Measurements on YCo5 (P6/mmm) find a volume of 14.02 Å³/atom (diffraction).
Q: What does DFT-r2SCAN give for YCo5 (P6/mmm)?
A: The volume is 13.8 Å³ per atom.

Task: estimate the DFT-r2SCAN result for Pb2Ni2O7 (Fd-3m) (non-spin-polarized).
Answer: volume 11.0 Å³ per atom

Q: What does DFT-r2SCAN give for GaTiN2 (P63/mmc)?
A: The volume is 12.3 Å³ per atom.

Task: estimate the DFT-r2SCAN result for CoPdSi (P-62m).
Answer: bulk modulus 185 GPa

Q: What does DFT-r2SCAN give for YAuO2 (R-3m)?
A: The density is 8.00 g/cm³ and the cohesive energy is 5.75 eV/atom.

Task: estimate the DFT-r2SCAN result for Li2Ba2Se3 (Pnma) (no spin).
Answer: density 4.65 g/cm³ and cohesive energy 4.03 eV/atom

Experimentally, PtIn2 (Fm-3m) has a volume of 21.37 Å³/atom (diffraction).
Task: estimate the DFT-r2SCAN result for PtIn2 (Fm-3m).
Answer: volume 21.9 Å³ per atom

Task: estimate the DFT-r2SCAN result for Pd2CuHg (P4/mmm).
Answer: volume 15.3 Å³ per atom

Q: What does r2SCAN+U give for MgMnZr2O5N (P31m) (remark: the magnetic order is undecided)?
A: The largest atomic moment is 3.22 μB, the magnetisation is 0.13 T and the lead of parallel spins over the best other order is -45.9 meV per magnetic atom.

Q: What does DFT-r2SCAN give for BaBiSbSe2 (P21/m)?
A: The formation energy is -1.07 eV per atom.

Task: estimate the DFT-r2SCAN result for thiospinel CoRh2S4 (Fd-3m).
Answer: formation energy -0.62 eV per atom

Q: What does DFT-r2SCAN give for KNdTc2O6 (R32) (remark: 4f moments left out)?
A: The largest atomic moment is 1.46 μB, the magnetisation is 0.00 T and the lead of parallel spins over the best other order is -332 meV per magnetic atom.

Q: What does r2SCAN+rVV10 give for Ti2SiO6 (I-4)?
A: The volume is 12.7 Å³ per atom.

Experimentally, Co2P (Pnma) has a volume of 10.92 Å³/atom (diffraction).
Q: What does r2SCAN+rVV10 give for Co2P (Fm-3m)?
A: The volume is 11.0 Å³ per atom.

Task: estimate the r2SCAN+rVV10 result for RbNdTa2O6 (Pmma).
Answer: formation energy -3.00 eV per atom

Task: estimate the DFT-r2SCAN result for Ba3YN3 (C2/m).
Answer: volume 27.4 Å³ per atom

Task: estimate the DFT-r2SCAN result for Mg2Ta2O5 (P-3).
Answer: volume 11.2 Å³ per atom

Task: estimate the r2SCAN+rVV10 result for VSbF8 (P-1).
Answer: density 3.94 g/cm³, energy above competing phases 29 meV/atom and cohesive energy 4.27 eV/atom

When B2O3 (amorphous) is measured, the density is 1.81 g/cm³ (298 K). When B2O3 (phase not stated) is measured, the cohesive energy is 3145.7 kJ/mol (298 K, standard enthalpy of atomisation).
Q: What does DFT-r2SCAN give for boric oxide (Imm2)?
A: The density is 3.14 g/cm³, the energy above competing phases is 60 meV/atom and the cohesive energy is 6.66 eV/atom.

Task: estimate the DFT-HSE06 result for Rb3K4Mg8Ga8(NO)F48·H2O (P1).
Answer: theoretical least direct gap 3.27 eV and theoretical band gap with spin-orbit coupling 3.27 eV

Q: What does r2SCAN+DMFT at 600 K with a fixed double counting give for Sc2Mo3Mn4Ga3C6 (P-62m) (double counting: fixed, bands: r2scan, kelvin: 600)?
A: The magnetic ions' share of the states at the poorer edge of the gap by DMFT, taken as 0 if there is no gap or a wide band sets it is 0.00 %.

Task: estimate the DFT-HSE06 result for GaMoO3 (R-3).
Answer: largest atomic moment 1.45 μB and magnetisation 0.00 T

Task: estimate the r2SCAN+rVV10 result for ScSnSbS5 (C2/m).
Answer: formation energy -0.95 eV per atom

Experimentally, TiO2 (phase not stated) has a Young's modulus of 290 GPa (ceramic). Experimentally, TiO2 (rutile, P42/mnm) has a shear modulus of 112.04 GPa (single crystal, 298 K, Hill average from single-crystal constants, ultrasonic pulse).
Task: estimate the DFT-r2SCAN result for anatase titania.
Answer: shear modulus 62 GPa and Young's modulus 168 GPa

Task: estimate the DFT-r2SCAN result for Ca4C3 (C2/m).
Answer: net magnetic moment 0.00 μB per atom

Q: What does r2SCAN+rVV10 give for CuCoIn2Se5 (P1)?
A: The density is 5.98 g/cm³, the energy above competing phases is 36 meV/atom and the cohesive energy is 3.60 eV/atom.

Task: estimate the DFT-r2SCAN result for YFe2SiC (Cmcm).
Answer: shear modulus 84 GPa and Young's modulus 210 GPa

Task: estimate the r2SCAN+U result for Sr6LaCuAl4Os4O24 (P1).
Answer: density 7.20 g/cm³

Q: What does DFT-r2SCAN give for PdGa2O5 (C2/c)?
A: The theoretical least direct gap is 1.41 eV.

Q: What does DFT-r2SCAN give for InGe2 (Cmcm)?
A: The density is 5.96 g/cm³, the cohesive energy is 3.37 eV/atom and the states at Fermi level is 0.18 per eV per atom.

Task: estimate the DFT-r2SCAN result for BaCa2O3 (Pnma).
Answer: formation energy -2.81 eV per atom

Task: estimate the DFT-r2SCAN result for Zr7C2 (R3m).
Answer: formation energy -0.47 eV per atom